First-principles data

Experiment gives Zn2SiO4 (R-3) a refractive index of 1.691 (willemite, at 589 nm) and a size of the birefringence of 0.03 (willemite, at 589 nm). willemite (zinc silicate) was studied in r²SCAN shifted to the HSE06 gap, where its long-wavelength refractive index equals 1.67, its clamped-ion dielectric permittivity ε(∞) equals 2.79, its RI at 589 nm equals 1.69, its double refraction at long wavelengths equals 0.019, its birefringence (λ = 589 nm) equals 0.020 and its Abbe number Vd equals 54.
In experiments on Bi2Te3 (R-3m), the refractive index is 9.2 (single crystal, at 11000 nm, 118 K, infrared) and the electronic permittivity is 50 (along c). Within r²SCAN shifted to the HSE06 gap+SOC, bismuth telluride in Fmm2, no. 42 is found to have a long-wavelength refractive index of 5.47, a clamped-ion dielectric permittivity ε(∞) of 29.9, a RI at 589 nm of 4.36, a double refraction at long wavelengths of 0.878, a birefringence (λ = 589 nm) of 1.144 and a direct optical absorption onset E_onset at 1 μm⁻¹ of 0.29 eV.
Within r²SCAN+rVV10 shifted to the HSE06 gap, Rb2AgBr3 in Pnma is found to have a long-wavelength refractive index of 1.75, a clamped-ion dielectric permittivity ε(∞) of 3.06, a RI at 589 nm of 1.79, a double refraction at long wavelengths of 0.019, a birefringence (λ = 589 nm) of 0.024 and an Abbe number Vd of 29.
C9H20Br4ClN in I-4 was studied in r²SCAN+rVV10 shifted to the HSE06 gap, where its long-wavelength refractive index equals 1.76, its clamped-ion dielectric permittivity ε(∞) equals 3.10, its RI at 589 nm equals 1.80, its double refraction at long wavelengths equals 0.022, its birefringence (λ = 589 nm) equals 0.027 and its Abbe number Vd equals 24.